Simulation summary

cobalt diphosphide (No. 14) by r²SCAN -> volume 13.0 Å^3/atom
BaLa2In2Se7 (No. 55) by revPBE -> volume 29.2 Å^3/atom
Ga2Sn2S5 (Pna21) by r2SCAN+rVV10 -> volume 23.4 Å^3/atom [expt.: volume 23.33 Å³/atom (diffraction)]
L12 PtCu3 by AM05 -> volume 12.3 Å^3/atom